{"compound": "hcp Al", "system": "In_Al, In doping level: 3.12%", "method": "r2SCAN", "average DOS within approximately ±0.4 eV of the Fermi level [states/eV per atom]": 0.375}
{"compound": "C11b Si2W", "method": "PET-MAD-S 1.6 (machine-learned potential)", "average volume per atom [A^3/atom]": 13.3, "lab value": "volume = 13.48 Å³/atom (diffraction)"}
{"compound": "monoclinic FeI4Ni", "space_group": "P21/m", "system": "2D sheet, 1L", "method": "rVV10", "largest on-site spin moment [μ_B]": 3.419}
{"compound": "(001)-oriented B1 PbTe surface", "system": "6.4 Å slab", "method": "LAK", "calculated direct band gap [eV]": 1.643, "lab value": "bulk PbTe (rocksalt, Fm-3m): smallest direct gap = 0.32 eV (300 K)"}
{"compound": "(10-10)-oriented β-BiKS2 surface", "system": "4.8 Å slab", "method": "PBE", "surface formation energy [J/m^2]": 0.35}
{"compound": "1T-Se2Sn", "space_group": "P-3m1", "system": "2D sheet, 1L", "method": "MACE-MPA-0+D3(BJ) (machine-learned potential)", "E_f [eV atom⁻¹]": -0.31}
{"compound": "(11-20)-oriented rhombohedral Pb2SSe surface", "space_group": "R-3m", "system": "8.6 Å slab", "method": "HSE06", "electron affinity [eV]": 3.23}
{"compound": "reidite (ZrSiO4)", "space_group": "I41/a", "system": "(001) surface, 10.5 Å film", "method": "r2SCAN+rVV10", "electron affinity [eV]": 3.17}
{"compound": "rhombohedral Pd4S5Te3", "space_group": "R3", "method": "PW91", "remark": "doubtful: it includes the strain energy of another functional's geometry", "ΔH_mix relative to PdTe2 (Pa-3) and PdS2 (Pa-3) [meV/atom]": 41.66}
{"compound": "Bi5SbTe9", "system": "2D sheet", "method": "PBEsol", "electron affinity [eV]": 4.42}
{"compound": "C40 CrSi2", "system": "neutral Cr_Si, 27-site supercell", "method": "r2SCAN", "total spin moment per cell [μ_B]": 2, "largest on-site spin moment [μ_B]": 2.671}
{"compound": "Co3Ag3Cu3InPd2", "space_group": "P3m1", "method": "PBEsol", "average volume per atom [A^3/atom]": 15.2}
{"compound": "trigonal MoSSe", "space_group": "P-3m1", "system": "2D sheet, thickness of 5 layers", "method": "r2SCAN+D3(BJ)", "average nearest-neighbor distance [Å]": 2.446, "separation of the outermost nuclei along the surface normal [Å]": 28.61, "average spacing between adjacent layers [Å]": 6.350}
{"compound": "tetragonal AuPt", "space_group": "P4/mmm", "method": "PBE", "average DOS within approximately ±0.4 eV of the Fermi level [states/eV per atom]": 0.790}
{"compound": "(100)-oriented tetragonal Co3V surface", "space_group": "I4/mmm", "system": "5.2 Å slab", "method": "rev-vdW-DF2", "remark": "doubtful", "electron work function [eV]": 4.81}
{"compound": "monoclinic MgO2Zn", "space_group": "Cm", "system": "neutral Zn_i, 36-site supercell", "method": "PBEsol", "calculated largest spacing between adjacent energy levels near the Fermi level [eV]": 1.289, "calculated occupied-unoccupied gap [eV]": 0.417, "lab value": "MgO2Zn (alloy, P63mc): band gap = 4.5 eV (film)"}
{"compound": "GaP", "method": "LDA", "calculated largest spacing between adjacent energy levels near the Fermi level [eV]": 1.502, "calculated occupied-unoccupied gap [eV]": 1.502, "lab value": "band gap = 2.25 eV (zincblende, 300 K)"}
{"compound": "Pb2MoWO8", "space_group": "I-4", "method": "r2SCAN", "average volume per atom [A^3/atom]": 15.0}
{"compound": "CdCl2-type CdBr2", "space_group": "R-3m", "method": "PBE+D3(BJ)", "maximum phonon frequency at Γ (simulation cell) [cm-1]": 158.6}
{"compound": "(110)-oriented cubic HgTe surface", "space_group": "F-43m", "system": "7.1 Å slab", "method": "PBE", "VBM depth below vacuum [eV]": 4.97, "lab value": "HgTe (F-43m): ionisation energy = 5.5 eV (photoelectric threshold)"}
{"compound": "monoclinic In5P3Sb2", "space_group": "Cm", "system": "neutral V_Sb (site 2 of 2), 30-atom simulation cell, with respect to the elemental phases", "method": "r2SCAN", "remark": "doubtful", "ΔEf [eV]": 2.26}
{"compound": "hexagonal HfN6Nb5", "space_group": "P-6m2", "method": "SevenNet-l3i5 (machine-learned potential)", "Hill shear modulus [GPa]": 144.4, "polycrystalline Young's modulus (Hill) [GPa]": 373.2, "c11 [GPa]": 498.3, "c12 [GPa]": 206.8, "c13 [GPa]": 200.5, "c33 [GPa]": 482.1}
{"compound": "(100)-oriented orthorhombic CoGe2RhV2 surface", "space_group": "Pmn21", "system": "5.6 Å slab", "method": "vdW-DF-cx", "remark": "doubtful: it includes the strain energy of another functional's geometry", "surface formation energy [J/m^2]": 2.23}
{"compound": "(11-20)-oriented rhombohedral PbS2Zn surface", "space_group": "R3m", "system": "3.9 Å slab", "method": "r2SCAN", "VBM depth below vacuum [eV]": 5.42}